KMnVO4 (P21/c): theory against experiment

Volume
- calculated, r²SCAN+U: 16.31 Å³/atom
- lab: 14.10 Å³/atom (293 K, diffraction)